{"formula": "cristobalite-type boron phosphate", "sg": "I-4", "xc": "HSE06@PBE", "theoretical energy band gap [eV]": 9.42}
{"formula": "Nb2W3", "sg": "R-3m", "xc": "DFT-PBEsol", "theoretical energy band gap [eV]": 0.00}
{"formula": "GaBaGeH", "sg": "P3m1", "xc": "HSE06@PBE", "theoretical energy band gap [eV]": 0.70}
{"formula": "YSeH", "sg": "P-6m2", "xc": "DFT-PBEsol", "theoretical energy band gap [eV]": 1.36}
{"formula": "hexagonal vanadium diboride", "experiment": "band gap = 0 eV (a metal, no gap)", "xc": "LAK", "theoretical energy band gap [eV]": 0.00}
{"formula": "half-Heusler NiScSb", "sg": "F-43m", "experiment": "band gap = 0.38 eV (Arrhenius fit of resistivity)", "xc": "GW (G0W0@PBE)", "theoretical energy band gap [eV]": 0.66}
{"formula": "GaBP2", "sg": "P-4m2", "case": "at 4.5 GPa", "xc": "PBEsol0", "theoretical energy band gap [eV]": 1.55}
{"formula": "lead titanate", "sg": "P4mm", "xc": "DFT (LDA)", "theoretical energy band gap [eV]": 1.66}
{"formula": "zinc-blende boron arsenide", "experiment": "band gap = 1.83 eV (zincblende, single crystal, UV-Vis transmission)", "xc": "HSE06@PBE", "theoretical energy band gap [eV]": 1.84}
{"formula": "GeSi3", "sg": "P3m1", "case": "-1% uniaxial strain along [0001]", "xc": "HSE06@PBE", "theoretical energy band gap [eV]": 0.88}
{"formula": "AlB2N3", "sg": "I-4m2", "case": "+1.6% biaxial strain in the (001) plane, other dimensions held", "xc": "DFT-PBEsol", "theoretical energy band gap [eV]": 3.06}
{"formula": "marcasite ruthenium diphosphide", "experiment": "optical gap = 0.8 eV (298 K)", "xc": "GW (G0W0@PBEsol)", "theoretical energy band gap [eV]": 0.69}
{"formula": "AuPdSiSb", "sg": "P3m1", "xc": "DFT-PBEsol", "theoretical energy band gap [eV]": 0.00}
{"formula": "Mg2CaSb2", "sg": "P-3m1", "case": "+1% biaxial strain in the (0001) plane, other dimensions held", "xc": "DFT-PBEsol", "theoretical energy band gap [eV]": 0.62}
{"formula": "rock-salt SrS", "sg": "Fm-3m", "case": "+2.4% uniaxial strain along [111], other dimensions held", "experiment": "unstrained SrS (Fm-3m): band gap = 4.32 eV (an indirect gap, at an unstated temperature)", "xc": "GW (G0W0@PBE)", "theoretical energy band gap [eV]": 3.92}
{"formula": "gold", "case": "+1% biaxial strain in the (001) plane", "experiment": "unstrained Au (Fm-3m): band gap = 0 eV (a metal, no gap)", "xc": "DFT-PBE", "theoretical energy band gap [eV]": 0.00}